We ran r²SCAN+D3(BJ) on monoclinic Hf1 Ta2 Te8 Zr1 in P2/m, #10 (+2.4% [010] uniaxial strain) and found that its volume is 29.1 Å³ per atom. When unstrained Cu (Fm-3m) is measured, the volume is 11.49 Å³/atom (180 K, diffraction). When hcp Cu ((0001) plane strained biaxially by +0.8%) is calculated with GFN1-xTB (tight binding), the volume is 14.1 Å³ per atom.